DFT results

| compound | symmetry | system | theory | remark | calculated band-gap energy [eV] | expt. |
|---|---|---|---|---|---|---|
| silver zinc phosphate | I$\bar{4}$ | under biaxial strain of +1.6% in the (001) plane | MS0 | - | 2.20 | - |
| ordered SnS$_{1.75}$Te$_{0.25}$ | Pm | - | rVV10 | - | 0.00 | - |
| Pt2Mo-type MoNi2 | Immm | -4.5% biaxial strain in the (001) plane, other dimensions held | GGA-PBEsol | - | 0.00 | - |
| SrCaPtAl | R3m | - | AM05 | - | 0.00 | - |
| Ba$_2$MgCdAu$_4$Zn$_4$ | C2/m | - | HISS | - | 0.00 | - |
| monoclinic Cu$_2$SiS$_3$ | - | [010], [100] shear strain component = +1.8% | ωB97X | - | 7.49 | unstrained Cu2SiS3 (Cc): band gap = 2.56 eV (powder) |
| CaPd$_2$AsP$_3$ | Imm2 | - | WC | - | 0.00 | - |
| BiTeF | P3m1 | +1.6% uniaxial strain along [11-20], other dimensions held | r2SCAN0 | doubtful: a control may not isolate what it is meant to, or may not be quite as described | 2.36 | - |